DFT results

cubic TaV3Pd2C (tantalum vanadium palladium carbide) (space group Fd-3m) / PBE / lattice parameter along the a axis 11.60 Å
ordered MoSe0.5S1.5, nanosheet, uniaxial strain of +1.6% parallel to the shortest primitive vector, no Poisson relaxation / PET-MAD-S 1.6+D3(BJ) (machine-learned potential) / strain energy per atom 2.926 meV/atom / uniaxial stress as force per unit width (positive for tension) 1.935 N/m
trigonal ordered Sc0.5Al0.5N (space group P3m1), at a pressure of 10 GPa / PBE / mean atomic volume 11.3 Å3/atom
tetragonal HfNbN2 (hafnium niobium nitride) (space group P4/mmm) / PW91 / electronic density of states near the Fermi level (within about 0.2 eV) 0.427 states/eV per atom / average electron speed at the Fermi level 8.570 10⁵ m/s
monoclinic Ge5C3 (space group Cm) / PET-MAD-S 1.6 (machine-learned potential) / mean atomic volume 14.5 Å3/atom
δ-gallium(II) selenide (space group P6_3mc) / HSE06@PBE / calculated electronic band gap 1.51 eV; vs expt.: GaSe (P63mc): band gap = 3.5 eV (film, 1 layer, 77 K, scanning tunnelling spectroscopy)
orthorhombic AgBiMn2O6 (silver bismuth manganese oxide) (space group Cmmm) / PBE+U / total magnetic moment per atom 0.60 Bohr magnetons per atom
rock-salt ScN (space group Fm-3m) / LDA / mean atomic volume 10.9 Å3/atom; vs expt.: volume = 11.46 Å³/atom (diffraction)
In3ScO6 (space group R-3), R-3 order with 12% unlike pairs / PBEsol / mean atomic volume 12.4 Å3/atom
rhombohedral Be3MgS2Te2 (space group R3m) / PBEsol+D3(BJ) / formation energy per atom -0.73 eV per atom
monoclinic Hg4GeS6 (space group Cc), biaxial ε∥ = -1.5%, (001) plane / PBE / lattice parameter along the a axis 12.49 Å / unit cell dimension b 7.236 Å / lattice parameter c 12.84 Å / ρ 6.479 g/cm3 / avg. NN distance rNN 2.406 Å / minimum first-shell distance around Ge 2.209 Å; vs expt.: unstrained Hg4GeS6 (low-temperature monoclinic, Cc): density = 6.9 g/cm³
monoclinic ordered Al0.25In0.75P0.25As0.75 (space group Pm), at a pressure of 3 GPa / PBE / effective mass of electrons 0.04 m₀
rhombohedral ordered AlP0.25As0.75 (space group R3m) / GW (G0W0 from PBE) / calculated minimum direct band gap 2.805 eV
tetragonal ordered Sr0.5Ca0.5AlO3 (space group P4/mmm), uniaxial [001] strain of +1.5% / LDA (VWN) / calculated electronic band gap 0.00 eV
monoclinic ordered Cd0.4Hg0.6Se0.4Te0.6 (space group Cm) / r2SCAN / lattice parameter along the a axis 15.03 Å / unit cell dimension b 4.539 Å / lattice parameter c 11.08 Å / ρ 6.921 g/cm3 / avg. NN distance rNN 2.722 Å / conventional-cell β 119.8 °
tetragonal HfNbO4 (hafnium niobium oxide) (space group P-4m2) / MACE-MPA-0 (machine-learned potential) / c11 354.8 GPa / c12 249.4 GPa / c13 90.18 GPa / c33 287.3 GPa / c44 -53.11 GPa